Simulation summary

Compound; Space group; System; measured; Method; Remark; Result
BaPt2As; #122; (110) facet, t_film = 5.5 Å; -; HSE06 hybrid DFT; -; N(E) within ~0.2 eV of E_F 0.279 states/eV per atom
TaMn4Al3; P4/mmm; -; -; MACE-MPA-0 (machine-learned potential); -; volume 13.4 A^3/atom
Fe2Pd6Cu; #69; (001) facet, t_film = 11.6 Å; -; r2SCAN meta-GGA; -; vacuum work function 4.77 eV
MgHg2Zn3Te6; #156; In replacing Hg (In_Hg) (site 2 of 2), 1 out of 8; -; SCAN+rVV10; doubtful: it includes the strain energy of another functional's geometry; ΔE_sub 0.24 eV
CdTe; #61; -; CdTe (F-43m): formation enthalpy = -0.5317 eV/atom (298 K); PET-OMat-S+D3(BJ) (machine-learned potential); doubtful: it relaxed to a cell whose proportions differ from the given one's by over 8%; E_f -0.30 eV atom⁻¹
Mo2S3Se; Pmc21; sheet, 2 layers; -; rVV10; doubtful; ionization potential 5.87 eV
Cs2GeBr5I; #107; -; -; r2SCAN meta-GGA; -; incompressibility 11 GPa
HfNbSn2S8; Pm; -; -; MS-PBEl; doubtful: it includes the strain energy of another functional's geometry; E_f -0.74 eV atom⁻¹
Hf3Co2Cu; P4/mmm; Fe substituting for Cu, 1 in 4; -; PBEsol+SOC; -; "N(E) within ~0.4 eV of E_F 0.886 states/eV per atom; total magnetic moment per cell 4.943 μB; largest single-site spin moment (m_max) 0.762 μB; maximum absolute site-resolved orbital moment m_orb 0.057 μB"
wadsleyite (Mg2SiO4); #74; Sb replacing Si (Sb_Si), 1 out of 4; -; DFT (PBEsol); -; "total magnetic moment per cell 0.969 μB; largest single-site spin moment (m_max) 0.198 μB"
Ca2ZrO4; #55; (010) facet, t_film = 14.7 Å; -; WC; -; theoretical band gap E_g 3.67 eV
ordered GaP0.75Sb0.25; #1; -; -; HSE06 hybrid DFT; -; "theoretical largest spacing between adjacent energy levels near the Fermi level 1.036 eV; theoretical energy gap between occupied and unoccupied states 1.036 eV"
UPdIn; #189; -; ordered moment = 1.5 μB (for U); r2SCAN meta-GGA; -; "N(E) within ~0.4 eV of E_F 1.095 states/eV per atom; spin polarization near E_F 48.39 %; largest single-site spin moment (m_max) 2.451 μB"
ZrVI6; P-31m; -; -; DFT-LDA; "not the ground state; doubtful: the moment doesn't fit the electron count, so bands are partly filled on this k-mesh"; largest single-site spin moment (m_max) 2.210 μB
Sr4SnP; #123; -; -; TM; -; N(E) within ~0.4 eV of E_F 0.408 states/eV per atom
La3YPo4; Pm-3m; -; -; PET-MAD-S 1.6 (machine-learned potential); -; Γ-point frequency of the computational cell's topmost phonon branch 125.5 cm^-1
CaPtZnAl2; I4mm; Mg substituting for Zn, 1 in 9; -; r2SCAN meta-GGA; -; ΔE_sub 0.81 eV
NiAuSnSb; P3m1; -; -; r2SCAN meta-GGA; -; N(E) within ~0.4 eV of E_F 0.420 states/eV per atom
Ti2Zr2MoC5; #160; -; -; r²SCAN+D3(BJ); -; N(E) within ~0.4 eV of E_F 0.240 states/eV per atom
fluorite AmO2; -; N replacing O (N_O), 1 out of 16; -; DFT (PBEsol); doubtful; "N(E) within ~0.4 eV of E_F 0.857 states/eV per atom; spin polarization near E_F 100 %"
Zr3TiNb2Sn2Pb; #38; -; -; DFT (PBEsol); -; theoretical band gap E_g 0.00 eV
Zr2SeTe3; -; Nb substituting for Zr (next to 6 Te) in a sheet, 1 in 12; -; r2SCAN meta-GGA; -; "unit-cell edge length a 7.849 angstrom; height difference Δz between the highest and lowest atoms 3.635 angstrom; average distance from the dopant site to its 6 nearest neighbors 2.842 angstrom; change in the in-plane area per atom -1.805 %"
ZrIn2Ga; #139; (100) facet, t_film = 4.1 Å; -; HSE06 hybrid DFT; -; vacuum work function 3.85 eV
GaAl2As3; #31; (010) facet, t_film = 12.1 Å; -; DFT (PBEsol); -; EA 4.30 eV
H3OBr; -; neutral Br vacancy in a sheet, 35-atom cell; -; DFT-LDA; doubtful; EA 3.52 eV
Ni5Al; P-62m; -; -; DFT (PBEsol); -; lowest zone-centre optic mode frequency (negative when imaginary) 153.6 cm^-1
ordered Nb3Se0.25S0.75; #202; -; -; SevenNet-l3i5 (machine-learned potential); doubtful: the cell and its end members may not have kept one structure; mixing enthalpy with respect to Pm-3n Nb3S and Pm-3n Nb3Se -0.278 meV atom⁻¹
Cd3S2Se; #31; Al replacing Cd (Al_Cd) (next to 4 S), 1 out of 12; -; r2SCAN meta-GGA; -; "unit-cell edge length a 4.220 angstrom; b 12.65 angstrom; c-axis length 5.908 angstrom; average distance from the dopant site to its 4 nearest neighbors 2.307 angstrom; relative change in mean atomic volume -0.731 %"
Na2AgSbCl6; #146; neutral O at an interstitial site (O_i), 40 atoms per supercell; -; HSE06 hybrid DFT; -; "theoretical largest spacing between adjacent energy levels near the Fermi level 3.219 eV; theoretical energy gap between occupied and unoccupied states 3.219 eV"
Sc5Ru4Ga; #123; Zn replacing Ga (Zn_Ga), 1 out of 4; -; PET-MAD-S 1.6 (machine-learned potential); -; ΔE_sub 0.41 eV
CaTlTeI; R3m; -; -; SCAN+rVV10; -; CBM effective mass 0.99 m0
ScZrIrAg; #216; (110) facet, t_film = 9.3 Å; -; r2SCAN meta-GGA; -; vacuum work function 3.88 eV